{"compound": "SrZrAs2O8", "space_group": "C2/m", "method": "r2SCAN meta-GGA", "density [g/cc]": 4.216, "avg. NN distance rNN [Å]": 1.782, "unit-cell parameter a [Å]": 8.452, "lattice constant b [Å]": 5.604, "unit-cell edge length c [Å]": 7.600, "β angle of the conventional unit cell [°]": 92.17}
{"compound": "TaRh intermetallic", "space_group": "P4/mmm", "method": "DFT (PBEsol)", "electrical resistivity at 300 K [μΩ-cm]": 12.5}
{"compound": "8H-SiC", "system": "-3% [1-100] uniaxial strain", "experiment": "unstrained SiC (3-layer polytype, F-43m): highest zone-centre phonon 795 cm⁻¹ (Raman)", "method": "r2SCAN meta-GGA", "remark": "without LO-TO splitting", "highest optical phonon frequency at Γ [cm^-1]": 979}
{"compound": "MgLa2TiO6", "space_group": "C2/m", "system": "+1.2% uniaxial strain along [001]", "experiment": "unstrained MgLa2TiO6 (P21/c): highest zone-centre phonon 722.2 cm⁻¹ (powder, Raman)", "method": "DFT (PBEsol)", "remark": "without LO-TO splitting", "highest optical phonon frequency at Γ [cm^-1]": 708}
{"compound": "manganese carbide Mn2C", "space_group": "Pnnm", "method": "DFT (PBEsol)", "computed E_gap [eV]": 0.00}
{"compound": "LaIn2BiTe2S2", "space_group": "P2/m", "method": "DFT-LDA", "remark": "doubtful: it includes the strain energy of another functional's geometry", "ΔH_mix relative to LaIn2BiTe4 (P2/m) and LaIn2BiS4 (P2/m) [meV per atom]": 31.76}
{"compound": "BeZn3Te3S", "space_group": "Cm", "method": "DFT (PBEsol)", "static dielectric constant ε0": 10.7}
{"compound": "beryllium zinc sulfide BeZnS2", "space_group": "P-4m2", "system": "-1.5% [001] uniaxial strain", "method": "mBEEF", "volume per atom [Å³/atom]": 16.8}
{"compound": "niobium boride Nb2B", "space_group": "R3m", "method": "DFT (PBEsol)", "formation energy [eV/atom]": -0.28}
{"compound": "Ta4CN", "space_group": "C2/m", "method": "AM05", "density of states N(E) averaged over approximately EF ± 0.2 eV [states/eV per atom]": 0.370}
{"compound": "Cs2Sr2AsBi", "space_group": "P4mm", "method": "r2SCAN meta-GGA", "unit-cell parameter a [Å]": 5.623, "unit-cell edge length c [Å]": 8.718, "density [g/cc]": 4.368, "avg. NN distance rNN [Å]": 3.410, "average bond length from As to its 4 closest atoms [Å]": 3.162}
{"compound": "K2AuCuSe2", "space_group": "C2/m", "method": "TASK", "me* [m0]": 0.46}